First-principles data

Sr₆ScAlB₆O₁₈ (R3̄) by r²SCAN => bulk modulus K 99 GPa
sigma-Ni₂P₂O₇ by r²SCAN+U+rVV10 => bulk modulus K 141 GPa
VTi₅C₆ (C2/m) by r²SCAN => bulk modulus K 273 GPa
SnBeAg₂Te₄ (I4̄) by r²SCAN => bulk modulus K 46 GPa
δ-Ni₃Sb by r²SCAN => bulk modulus K 188 GPa
Co₃Fe₅ (Im3̄m) by r²SCAN => bulk modulus K 206 GPa
ZrMgN₂ (R3̄m) by r²SCAN => bulk modulus K 190 GPa
SnHf₃O₈ (P2) by r²SCAN => bulk modulus K 191 GPa
NaRbO (P4/nmm) by r²SCAN => bulk modulus K 40 GPa
ordered ZnSe₀.₂₅S₀.₇₅ (I4̄2m) by r²SCAN => bulk modulus K 75 GPa
TaCaN₂ (R3̄m) by PBEsol => bulk modulus K 215 GPa
orthorhombic W₂C by r²SCAN => bulk modulus K 353 GPa
In₂O₅P (P1̄) by r²SCAN => bulk modulus K 98 GPa
SrCo4(TeO3)4Cl2 (C2/c) by r²SCAN+U+rVV10 => bulk modulus K 43 GPa
Co₃Fe₂Mn (P4/mmm) by PBEsol => bulk modulus K 215 GPa
Pd3CuH2 (Cmmm) by r²SCAN => bulk modulus K 164 GPa
V₄MgCu₃O₁₄ (P1) by r²SCAN+U => bulk modulus K 76 GPa
Ni2GaGe3 (P-4m2) by r²SCAN => bulk modulus K 122 GPa
olivine CoLiAsO₄ by r²SCAN+U => bulk modulus K 93 GPa
Y₅Sb₃ (P6₃/mcm) by r²SCAN => bulk modulus K 70 GPa
NiSnSb (Pmn21) by r²SCAN => bulk modulus K 88 GPa
gamma-eucryptite (AlLiSiO₄) by r²SCAN => bulk modulus K 61 GPa
MnAgAs₂O₇ (C2) by r²SCAN+U => bulk modulus K 100 GPa
ZrFe4Si2 (Pnnm) by r²SCAN => bulk modulus K 149 GPa
GaZrN2 (P4/mmm) by r²SCAN => bulk modulus K 214 GPa
Ti₁₈Mn₃BaO₃₈ (R3̄) by r²SCAN+U => bulk modulus K 178 GPa
Mn6FeCo5 (Immm) by r²SCAN => bulk modulus K 171 GPa
Fe₂O₄B warwickite (P2₁/c) by r²SCAN+U => bulk modulus K 155 GPa
FeAsS (P2₁/c) by r²SCAN => bulk modulus K 152 GPa [measured: bulk modulus = 123 GPa (powder, synchrotron X-ray diffraction in a diamond anvil cell to 28.2 GPa)]
In₂GeTe (I4̄2d) by r²SCAN => bulk modulus K 43 GPa
SnMgF₆ (R3̄) by r²SCAN+rVV10 => bulk modulus K 30 GPa
SnTaTi₂ (Cmcm) by r²SCAN => bulk modulus K 144 GPa